DFT results

| formula | space group | system | functional | result | lab value |
|---|---|---|---|---|---|
| Al3Cu2 | #164 | ε_[11-20] = -1%, uniaxial | HSE06 hybrid DFT | computed band gap 0.00 eV | - |
| TiAs2O6F2 | P-3m1 | - | SevenNet-l3i5+D3(BJ) (machine-learned potential) | formation energy from the elements -1.85 eV atom⁻¹ | - |
| GaZnTiZr | #119 | - | r2SCAN meta-GGA | resistivity ρ at 300 K 40.4 μΩ-cm | - |
| Sn2Ca3O7 | #65 | - | AM05 | computed minimum vertical band gap 2.261 eV | - |
| PtSnO4 | #109 | - | r²SCAN+rVV10 | harmonic mean of the directional hole effective masses 2.068 m₀ | - |
| Rb7CsTe4 | #6 | - | GGA-PBEsol | mean electronic dielectric constant ε∞ 4.134; zero-frequency electronic refractive index (directional average) 2.033 | - |
| SrCN2 | #12 | - | HSE06 hybrid DFT | computed band gap 4.34 eV | - |
| ZnV2N | #194 | at the lattice parameters of Ti2ZnN | revTPSS | density of electronic states g(E) within roughly 0.2 eV on either side of the Fermi level 0.673 states/eV per atom | - |
| Ra2Rb2S3 | #12 | - | GGA-PBEsol | Debye temperature (elastic) 139.8 K | - |
| ScBrCl2 | #1 | - | SCAN+rVV10 | computed band gap 3.57 eV | - |
| Ti2Pt2InSb | I-42d | - | B1WC | computed band gap 1.60 eV | - |
| AlGa2InO6 | #1 | - | HSE06 hybrid DFT | avg. distance from Ga to its 6 NNs 2.031 Å | - |
| alpha-GeTe | R3m | +0.75% shear strain between [0001] and [1-100] | PET-OMAD-S (machine-learned potential) | E_strained − E_unstrained 0.237 meV/atom; shear stress τ 0.344 GPa | - |
| Ru2TaSb | #123 | - | r2SCAN meta-GGA | D_calc 12.97 g/cm3; mean nearest-neighbour (NN) spacing 2.779 Å; lattice parameter a 4.241 Å; unit-cell edge length c 3.594 Å; average Ta-site bond length (14 nearest neighbors) 2.958 Å | - |
| NiAg2O2 | #166 | - | PBEsol+SOC | computed band gap 0.00 eV | NiAg2O2 (C2/m): band gap = 0 eV (a metal, no gap) |
| CdIn2SnO6 | R-3 | - | PET-OMAD-S (machine-learned potential) | second-order elastic constant C44 44.26 GPa; VRH Poisson's ratio 0.312; polycrystalline longitudinal sound velocity 5.518 km/s; polycrystalline transverse sound velocity 2.884 km/s; Debye temperature (elastic) 404.2 K | - |